DFT results

LDA+U run on hexagonal perovskite Nb4Ba5O15, Sb incorporated on the Nb sublattice (Sb(Nb)) (3-fold site), 1 in 4 finished: computed largest eigenvalue gap in the neighborhood of the Fermi level = 2.237 eV, computed occupied-unoccupied gap = 2.237 eV [experimental value: undoped Nb4Ba5O15 (P-3m1): band gap 3.59 eV (powder, UV-vis diffuse reflectance)]
DD-RSH-CAM run on Cs2As3 in Fmmm, Sn substituting for As (site 2 of 2), 1 in 18 finished: computed largest eigenvalue gap in the neighborhood of the Fermi level = 0.913 eV, computed occupied-unoccupied gap = 0.913 eV, total spin moment per cell = 1 Bohr magnetons, largest local spin magnetic moment μ_spin = 0.170 Bohr magnetons
TASK run on KNbO3 in Amm2 finished: computed largest eigenvalue gap in the neighborhood of the Fermi level = 2.928 eV, computed occupied-unoccupied gap = 2.928 eV
mBEEF run on rhombohedral nickel stannate in R3c finished: computed largest eigenvalue gap in the neighborhood of the Fermi level = 1.446 eV, computed occupied-unoccupied gap = 1.446 eV
HSE06 run on post-perovskite MgGeO3 in Cmcm, Cu substituting for Ge, 1 in 6 finished: computed largest eigenvalue gap in the neighborhood of the Fermi level = 2.281 eV, computed occupied-unoccupied gap = 0.470 eV, total spin moment per cell = 1 Bohr magnetons, largest local spin magnetic moment μ_spin = 0.548 Bohr magnetons [experimental value: undoped MgGeO3 (Pbca): optical gap 5.68 eV (polycrystal, 295 K, diffuse reflectance)]
HSE06 run on tetragonal ordered Mg0.25Zn0.625Cd0.125Se in I-4m2, far pair finished: computed largest eigenvalue gap in the neighborhood of the Fermi level = 2.465 eV, computed occupied-unoccupied gap = 2.465 eV, pairwise interaction energy ΔE_int (positive = repulsive) = -0.029 eV
HSE06 run on orthorhombic CoTiSr4O8 in Cmmm finished: computed largest eigenvalue gap in the neighborhood of the Fermi level = 2.399 eV, computed occupied-unoccupied gap = 2.399 eV, largest local spin magnetic moment μ_spin = 0.997 Bohr magnetons
HSE06 run on hexagonal CdKCO3F in P-6c2, N incorporated on the O sublattice (N(O)), 1 in 18 finished: computed largest eigenvalue gap in the neighborhood of the Fermi level = 2.954 eV, computed occupied-unoccupied gap = 2.954 eV, total spin moment per cell = 1 Bohr magnetons, largest local spin magnetic moment μ_spin = 0.411 Bohr magnetons [experimental value: undoped CdKCO3F (P-6m2): optical gap 5.11 eV (powder, diffuse reflectance)]
evGW@r²SCAN run on 4H-silicon carbide in P6_3mc finished: computed largest eigenvalue gap in the neighborhood of the Fermi level = 3.370 eV, computed occupied-unoccupied gap = 3.370 eV [experimental value: band gap 3.26 eV (4H, indirect)]
HSE06 run on stannite copper cadmium germanium sulfide, B incorporated on the Ge sublattice (B(Ge)), 1 in 4 finished: computed largest eigenvalue gap in the neighborhood of the Fermi level = 1.814 eV, computed occupied-unoccupied gap = 0.000 eV [experimental value: undoped Cu2CdGeS4 (orthorhombic, Pmn21): band gap 2.05 eV]
HSE06+D3(BJ) run on rhombohedral magnesium telluride in R-3m, neutral interstitial He (He(i)), 28-atom cell finished: computed largest eigenvalue gap in the neighborhood of the Fermi level = 2.896 eV, computed occupied-unoccupied gap = 2.896 eV [experimental value: undoped MgTe (phase not stated): band gap 3.6 eV]
LDA run on monoclinic Ag3P11 in Cm, Pb incorporated on the P sublattice (Pb(P)) (site 5 of 7), 1 in 22 finished: computed largest eigenvalue gap in the neighborhood of the Fermi level = 0.414 eV, computed occupied-unoccupied gap = 0.000 eV
r²SCAN+rVV10 run on rhombohedral Ag8SF6 in R-3 finished: computed largest eigenvalue gap in the neighborhood of the Fermi level = 0.290 eV, computed occupied-unoccupied gap = 0.290 eV
RS-DDH run on tetragonal scheelite BVO in I4_1/a finished: computed largest eigenvalue gap in the neighborhood of the Fermi level = 3.276 eV, computed occupied-unoccupied gap = 3.276 eV
AM05 run on LiAg2BiCl6 in R3 finished: computed largest eigenvalue gap in the neighborhood of the Fermi level = 2.804 eV, computed occupied-unoccupied gap = 2.804 eV
r²SCAN+D3(BJ) run on orthorhombic BiAgSBr2 in Cmcm, As incorporated on the S sublattice (As(S)), 1 in 6 finished: computed largest eigenvalue gap in the neighborhood of the Fermi level = 0.568 eV, computed occupied-unoccupied gap = 0.000 eV